At the PET-OMat-S (machine-learned potential) level, NbNi3Ge2 (space group P6_3/mmc) shows a volume of 13.2 Å³/atom.
According to PET-OMat-S (machine-learned potential), FeCoPt (space group Pnma) has a volume of 12.1 Å³/atom.
At the DFT (PBEsol) level, Ir8Te5S7 (space group P1) (+2.4% biaxial strain in the (001) plane) shows a volume of 19.0 Å³/atom.
According to DFT (PBEsol), Mg2ZnHgTe4 (space group Pm) has a volume of 32.2 Å³/atom.
At the DFT (PBEsol) level, pyrite-type GeN2 (space group Pa-3) (-1% uniaxial strain along [111]) shows a volume of 8.5 Å³/atom.
According to HSE06 hybrid DFT, SrCuSF (space group P4/nmm) has a volume of 17.1 Å³/atom. As measured, it has a volume of 16.94 Å³/atom (diffraction).
At the BLYP level, Mg2B3 (space group C2/m) (remark: doubtful: the cell's symmetry or starting geometry may have kept it from a lower structure) shows a volume of 14.1 Å³/atom.
According to HISS, Cd2SeO (space group P-4m2) has a volume of 21.1 Å³/atom.
At the DFT (PBEsol) level, tetragonal SrTiO3 (at 3 gigapascals) shows a volume of 11.6 Å³/atom. Measurements on SrTiO3 (I4/mcm) at ambient pressure find a volume of 11.84 Å³/atom (diffraction).
At the r2SCAN meta-GGA level, LaCu2Ga2 (space group P4/nmm) shows a volume of 18.3 Å³/atom.
At the DFT (PBEsol) level, Cu2HgSiS4 (space group I-42m) (at 2 gigapascals) shows a volume of 18.4 Å³/atom.
At the DFT (PBEsol) level, Zr3AlTe (space group Cmcm) shows a volume of 23.5 Å³/atom.
At the DFT (PBEsol) level, MoP2 (space group Cmc2_1) (ε_biax = +1.6% in the (001) plane) shows a volume of 14.7 Å³/atom.
At the HSE06+D3 level, MgAl2GeO6 (space group P-3m1) (ε_biax = -0.8% in the (0001) plane) shows a volume of 10.4 Å³/atom.
According to DFT (PBEsol), AuTlI4 (space group C2/m) (at 1 GPa) has a volume of 36.0 Å³/atom.
According to r2SCAN meta-GGA, Ni3Cu5 (space group P4mm) (uniaxial strain ε = +2% along [110]) has a volume of 11.1 Å³/atom.
At the HSE06 hybrid DFT level, Lu4InGaN2 (space group P-6m2) shows a volume of 18.9 Å³/atom.
At the DFT (PBEsol) level, K2MnCl4Br2 (space group I4/mmm) (uniaxial strain ε = +2.4% along [001]) shows a volume of 26.3 Å³/atom.
According to TM, Ti2ZnGa (space group P4/mmm) (ε_biax = +1.2% in the (001) plane) has a volume of 15.2 Å³/atom.
At the SevenNet-0 (machine-learned potential) level, LaCoNiGa5 (space group C2/c) shows a volume of 17.1 Å³/atom.
At the r2SCAN meta-GGA level, Cd5HgS3Te3 (space group Cm) (ε_biax = -0.8% in the (001) plane) shows a volume of 30.0 Å³/atom.
According to PET-OMat-S (machine-learned potential), Cd3Zn2Se3Te2 (space group Cm) (-2.25% uniaxial strain along [100]) has a volume of 29.4 Å³/atom.
At the PET-OMat-S+D3(BJ) (machine-learned potential) level, W4Se5Te3 (space group P3m1) (ε_biax = -1% in the (0001) plane) shows a volume of 21.3 Å³/atom.
At the LAK level, PbMg2Cl6 (space group P-31m) shows a volume of 25.3 Å³/atom.
At the DFT (PBEsol) level, Cs3MoO3H3 (space group R3) (+1% uniaxial strain along [1-100]) shows a volume of 19.8 Å³/atom.
At the DFT (PBEsol) level, HfTi3C2N2 (space group Pmmm) (-0.5% biaxial strain in the (001) plane) shows a volume of 10.2 Å³/atom.
At the r2SCAN meta-GGA level, La4PdO8 (space group Cmmm) shows a volume of 14.3 Å³/atom.
At the DFT (PBEsol) level, MnCu4Hg5 (space group P4/mmm) (ε_biax = -2.4% in the (001) plane) shows a volume of 16.0 Å³/atom.
According to MACE-MPA-0 (machine-learned potential), LuHfNi2Ga4 (space group Amm2) has a volume of 15.9 Å³/atom.
At the MACE-MPA-0 (machine-learned potential) level, BaRuPtO6 (space group P-31c) shows a volume of 15.9 Å³/atom.
At the DFT (PBEsol) level, Sn5SiGe6 (space group P3m1) (-1% biaxial strain in the (0001) plane) shows a volume of 26.9 Å³/atom.
At the rigid-ion Morse (force field) level, NiGeO3 (space group R32) (R32-ordered, unlike-pair fraction 75%) shows a volume of 9.7 Å³/atom.